DFT results

Task: estimate the revPBE result for chromium niobium vanadium nitride (CrNbVN3) (space group P-62c) (remark: doubtful: it includes the strain energy of another functional's geometry).
Answer: ΔE relative to the P-6 configuration -4.494 meV per atom

Q: What does PBEsol+D3(BJ) give for Hg2SbBr (space group P3m1)?
A: The atomic volume is 29 Å³/atom.

Experimentally, Au (P63/mmc) has a volume of 17.77 Å³/atom (diffraction).
Task: estimate the EAM (force field) result for hcp Au (space group P63/mmc).
Answer: atomic volume 17 Å³/atom

Task: estimate the DFT-PBEsol result for indium gallium aluminum nitride (InGaAl4N6) (space group Cm).
Answer: average distance from the In site to its 4 nearest neighbors 2.103 angstrom

Q: What does r²SCAN+rVV10 give for Si7C6Ge (space group R3m) (external pressure of 2 GPa)?
A: The atomic volume is 12 Å³/atom.

Task: estimate the DFT (LDA) result for MoGeSi (space group I4mm) (+3% uniaxial strain along [110]) (remark: doubtful).
Answer: density of states within about 0.2 eV of the Fermi energy 0.142 states/eV per atom

Task: estimate the PBE0@PBE result for Al3B5N8 (space group Pmm2) (at 3 GPa).
Answer: calculated VBM–CBM gap 5.0 eV

Task: estimate the DFT-PBEsol result for Zn3SSe2 (space group P-3m1).
Answer: ρ 6.106 g/cm^3, mean NN distance 2.579 angstrom, a 3.659 angstrom, lattice parameter c 9.055 angstrom and average distance from the Zn site to its 6 nearest neighbors 2.597 angstrom